First-principles data

r²SCAN+U with independent particles and HSE06's gap predicts that rhombohedral BaMg₂Mo₃O₁₂ (R-3c, no. 167) (gap: HSE06, wavelength: 325, thickness: 500) has a polarization anisotropy of the absorption onset of 0.11 eV, a linear absorption coefficient at a wavelength of 325 nm of 0.00 per μm, a photovoltaic efficiency limit for an absorber thickness of 500 nm of 0.0 %, an independent-particle electronic dielectric constant of 3.27 and a constringence of 31.6.
r²SCAN+rVV10 gives Mn3ScO5H (P-3m1) an E_form of -2.3 eV/atom.
r²SCAN+U predicts that orthorhombic CrIClF (Fddd, no. 70) has an E_form of -1.6 eV/atom.
HSEsol gives Mg2SnS4 (Pnma) an atomic volume of 21 Å³/atom.
hybrid DFT (HSE06) predicts that tetragonal PdBrCl (I-4, no. 82) has a calculated minimum direct band gap of 2.12 eV.
DFT (r2SCAN) gives monoclinic TbPd₃Ge₄ (C2/m, no. 12) an atomic volume of 18 Å³/atom.
hybrid DFT (HSE06) gives Ruddlesden-Popper dibarium stannate (I4/mmm, no. 139) an atomic volume of 16 Å³/atom. In experiments on it, the volume is 16.17 Å³/atom (diffraction).
DFT (r2SCAN) gives orthorhombic GdAu₂ (Imma, no. 74) a G-modulus of 16 GPa and a modulus of elasticity in tension of 46 GPa.